Computed values

monoclinic Cu3ZnTe4 (space group Cm, #8), (11-2) surface by r²SCAN+rVV10 -> surface energy 0.53 J/m²
trigonal ordered Hf0.5Zr1.5C (space group P-3m1, #164) by r²SCAN -> bulk modulus 124 GPa
triclinic SrTi2H6 (space group P-1, #2) by r²SCAN+rVV10 -> net moment 0.00 μB per atom
cubic Ni6PtO8 (space group Fm-3m, #225) by r²SCAN+U -> net moment 0.00 μB per atom
triclinic InRhTiO5 (space group P-1, #2) by r²SCAN -> energy of formation -2.06 eV per atom
triclinic Cr4Sb2P3 (space group P-1, #2) by r²SCAN+rVV10 -> net moment 0.00 μB per atom
Rh2GaAs (space group Pmn21), (011) surface by r²SCAN -> surface energy 1.38 J/m²
orthorhombic Hf2Si3Bi2 (space group Cmcm, #63) by PET-MAD, harmonic, on a structure that the potential relaxed and DFT didn't -> lowest optical phonon at Γ (negative if imaginary) by a learned potential 3 cm⁻¹, highest phonon at Γ without the LO shift by a learned potential 434 cm⁻¹, lowest phonon among the waves that double the cell (negative if imaginary) by a learned potential -38 cm⁻¹, most imaginary phonon (negative, or 0 if there is none) by a learned potential -38 cm⁻¹, top of the phonon spectrum by a learned potential 446 cm⁻¹
CoPtGa2O6 (space group R-3m) by r²SCAN+U -> net moment 0.00 μB per atom
monoclinic Y3InN4 (space group P2/m, #10) by r²SCAN -> density 6.11 g/cm³, energy above competing phases 99 meV/atom, cohesive energy 5.63 eV/atom
Sr2NbMoO6 (space group P21/c) by HSE06 -> energy of formation -2.74 eV per atom
monoclinic Rb8Cu3Pd9S16 (space group P2/m, #10) by r²SCAN+rVV10 -> gain of a spin spiral over the lowest collinear order 2.0 meV per magnetic atom, twist of the spin spiral 203 ° per nm, period of the spin spiral 18 Å, angle from collinear of the spiral's nearest spins that turn 57 °
NiSi2Sb (space group C2/m) by r²SCAN+rVV10 -> energy of formation -0.23 eV per atom
triclinic V3As2Se3 (space group P-1, #2) by r²SCAN+rVV10 -> energy of formation -0.75 eV per atom
Sr2YFe3O8 (space group P4/mmm) by r²SCAN+U -> shear modulus 73 GPa, Young's modulus 189 GPa
O1-NiO2 (space group P-3m1) by r²SCAN+U -> energy of formation -0.69 eV per atom
Tl2SnS3 (space group Pnma) by r²SCAN+rVV10 -> volume 26.1 Å³ per atom [observed: Tl2SnS3 (C2/m): volume 27.15 Å³/atom (diffraction)]
monoclinic YBi2SbTe6 (space group P21/m, #11) by r²SCAN+rVV10 -> density 7.09 g/cm³, energy above competing phases 72 meV/atom, cohesive energy 3.24 eV/atom
monoclinic ZrTi2N4 (space group C2/c, #15) by r²SCAN -> density 4.95 g/cm³, energy above competing phases 87 meV/atom, cohesive energy 6.54 eV/atom
tetragonal CrGeMoO6 (space group P-421m, #113), double counting: following, kelvin: 600 by PBEsol+DMFT at 600 K -> magnetic ions' share of the states at the poorer edge of that gap 73 %
triclinic Na2Ba5Sr10Si32 (space group P1, #1) by r²SCAN -> volume 26.8 Å³ per atom
tetragonal MoF4 (space group I4/mmm, #139) by r²SCAN+U+rVV10 -> net moment 0.00 μB per atom
rhombohedral ordered MgTe0.25Se0.75 (space group R3m, #160) by the RPA on formation and cohesion (on r²SCAN's orbitals) -> cohesive energy by the RPA 3.25 eV per atom, formation energy by the RPA -1.40 eV per atom
hexagonal Ta5CuC4 (space group P63/mmc, #194) by r²SCAN -> net moment 0.00 μB per atom